DFT results

DFT-r2SCAN predicts that WCrO6 (P4cc) has a crystallographic density Dx of 5.467 g/cm3, an average nearest-neighbor distance of 1.730 Å, an a-axis length of 4.964 Å, a length of lattice vector c of 8.180 Å and an average nearest-neighbor distance at the 5-coordinate Cr site of 1.752 Å.
DFT-PBEsol predicts that cubic Pb3Na (Pm-3m, cubic) has a crystallographic density Dx of 9.382 g/cm3, an average nearest-neighbor distance of 3.430 Å, an a-axis length of 4.850 Å and an average nearest-neighbor distance at the 12-coordinate Na site of 3.430 Å. Measurements on Pb3Na (Pm-3m) find a = 4.884 Å (AuCu3 I type (L1_2)).
DFT-HSE06 predicts that orthorhombic SnTiPb2O6 (Pmm2, orthorhombic) ((001) biaxial strain, ε = -1.5%) has a computed band gap Eg of 3.37 eV.
DFT-PBE predicts that rhombohedral GaInNAs (R3m, rhombohedral) has a V/N of 19.7 Å³ per atom.
PBE+D3(BJ) gives monoclinic ordered W0.5Mo0.5Te2 (Cm, monoclinic) (at 3 gigapascals) an a-axis length of 13.46 Å, a unit-cell parameter b of 3.466 Å, a length of lattice vector c of 6.005 Å, a crystallographic density Dx of 9.470 g/cm3, an average nearest-neighbor distance of 2.702 Å and a shortest Te–X distance (X in the first shell) of 2.700 Å.
DFT-PBE gives trigonal tellurium (P3121, trigonal) ((10-10) biaxial strain, ε = -1.5%) (remark: doubtful: the gap is so narrow that the bands may be inverted) an electron effective mass m* of 0.23 m₀. Measurements on unstrained Te (P3121) find an electron mass of 0.08 m_e.
DFT-HSE06 predicts that ZrPI (P3m1) has a computed band gap Eg of 2.08 eV.
DFT-PBEsol gives trigonal Zn2MgSe3 (P3m1, trigonal) a formation energy of -0.83 eV atom⁻¹.
DFT (LDA) gives trigonal MoTiSTe3 (P3m1, trigonal) a V/N of 23.4 Å³ per atom.
DFT-PBE predicts that PbNb2O6 (R3) has an orientationally averaged effective hole mass (harmonic average) of 1.963 m₀.
TPSS gives Li2TaNbO6 (R3) (remark: doubtful: it includes the strain energy of another functional's geometry) a formation energy of -2.59 eV atom⁻¹.
CHGNet 0.3.0+D3(BJ) (machine-learned potential) gives antifluorite Li2S (Fm-3m) (+2% biaxial strain in the (001) plane) a V/N of 14.4 Å³ per atom. As measured, unstrained Li2S (Fm-3m) has a volume of 15.62 Å³/atom (diffraction).
DFT-PBEsol predicts that orthorhombic Cr2WSi6 (C222, orthorhombic) ((001) biaxial strain, ε = +2%) has an a-axis length of 4.562 Å, a unit-cell parameter b of 7.853 Å, a length of lattice vector c of 6.339 Å, a crystallographic density Dx of 6.673 g/cm3, an average nearest-neighbor distance of 2.459 Å and a shortest W–X distance (X in the first shell) of 2.542 Å.
DFT (LDA) predicts that tetragonal titanium monoaluminide (P4/nmm, tetragonal) has an electronic DOS in a window of about ±0.2 eV centered on the Fermi energy of 0.951 states/eV per atom.
DFT-r2SCAN gives hexagonal tantalum mononitride (P63/mmc, hexagonal) an electronic DOS in a window of about ±0.2 eV centered on the Fermi energy of 0.245 states/eV per atom.
PBE+D3 gives rhombohedral ordered Mg0.5Cd0.5SnO3 (R3, rhombohedral) ((0001) biaxial strain, ε = +2%) a computed direct gap Eg,dir of 1.431 eV.
DFT-PBE predicts that monoclinic HfGeSi4N8 (Pm, monoclinic) ((001) biaxial strain, ε = -2.4%) (remark: doubtful) has an orientationally averaged effective hole mass (harmonic average) of 1.271 m₀.
DFT-PBE gives trigonal lutetium scandium oxide (P3m1, trigonal) a V/N of 12.3 Å³ per atom.
DFT-PBE gives hafnium lead carbide MAX phase a crystallographic density Dx of 13.12 g/cm3, an average nearest-neighbor distance of 2.508 Å, an a-axis length of 3.379 Å, a length of lattice vector c of 14.75 Å and an average nearest-neighbor distance at the 12-coordinate Pb site of 3.271 Å. As measured, it has a = 3.358 Å (powder).
HSE06@PBE gives trigonal lanthanum yttriate (P3m1, trigonal) (ε = +3% along [11-20], all other strain components zero) a computed direct gap Eg,dir of 6.207 eV.
HSE06@PBE gives monoclinic ordered Sn0.5Si0.5O2 (P21, monoclinic) (ε = +1.5% along [001], all other strain components zero) a computed direct gap Eg,dir of 4.981 eV.
DFT-PBE predicts that C15 MgZn2 (Fd-3m) (started as Fd-3m) has an electronic DOS in a window of about ±0.2 eV centered on the Fermi energy of 0.247 states/eV per atom and a total-energy difference E − E_P63/mmc of 2.00 meV per atom.
PBE+D3(BJ) gives t-elemental selenium a V/N of 24.4 Å³ per atom. In experiments on Se (P3221), the volume is 26.10 Å³/atom (diffraction).
PET-OMat-S (machine-learned potential) gives monoclinic GaCuSTe (Pm, monoclinic) a Hill-averaged shear modulus GH of 7.14 GPa, a Hill-averaged Young's modulus of 19.28 GPa, a ν_VRH of 0.350, an aggregate compressional wave velocity VP of 2.623 km/s, a transverse elastic wave velocity in the polycrystal of 1.260 km/s and an elastic Debye temperature θD of 140.5 K.